DFT results

## NbRu2Al in Fm-3m
r2SCAN-L results
volume per atom: 14.7 Å^3/atom
expt.: volume 14.43 Å³/atom (diffraction)

## LuAlBr4Cl2 in C2
PET-OMat-S+D3(BJ) (machine-learned potential) results
volume per atom: 28.2 Å^3/atom

## Ra2YMoO6 in Fm-3m, cubic, ε_biax = +0.75% in the (001) plane
r2SCAN results
volume per atom: 15.4 Å^3/atom

## L12 FePt3 in Pm-3m, cubic, ε_biax = -0.8% in the (001) plane
r2SCAN results
remark: not the ground state
volume per atom: 14.6 Å^3/atom
expt.: unstrained FePt3 (Pm-3m): volume 14.42 Å³/atom (diffraction)

## Ni3Si in I4/mmm
r2SCAN results
volume per atom: 10.4 Å^3/atom

## alpha-NaBH4 in F-43m
HSE06 results
volume per atom: 9.4 Å^3/atom

## ordered PbS0.25Se0.5Te0.25 in R3m, rhombohedral, ε_biax = -1.5% in the (11-20) plane
r2SCANh results
volume per atom: 29.3 Å^3/atom

## WNi6Zn in P4/mmm, tetragonal
PBEsol results
volume per atom: 11.2 Å^3/atom

## ordered AgTe0.5S0.5 in Cmc21, orthorhombic
LDA results
volume per atom: 22.8 Å^3/atom

## Ti4N in Cmmm
PBEsol results
volume per atom: 14.2 Å^3/atom

## YAgSe2 in P212121, orthorhombic
PBEsol results
volume per atom: 23.7 Å^3/atom

## LaYGaSi in Amm2, orthorhombic
HSE06 results
volume per atom: 24.9 Å^3/atom

## ordered Rb0.5K0.5CdAs in C2/m, monoclinic
r2SCAN results
volume per atom: 31.0 Å^3/atom

## MoN (molybdenum mononitride) in P63/mmc, hexagonal, under uniaxial strain of +1.5% in the [0001] direction
MS2 results
volume per atom: 10.1 Å^3/atom
expt.: unstrained MoN (P63mc): volume 10.01 Å³/atom (diffraction)

## cubic antiperovskite Ca3GeO in Pm-3m
SOGGA results
volume per atom: 20.4 Å^3/atom
expt.: volume 21.14 Å³/atom (diffraction)

## InB2N2P in P3m1
vdW-DF3-opt2 results
volume per atom: 12.2 Å^3/atom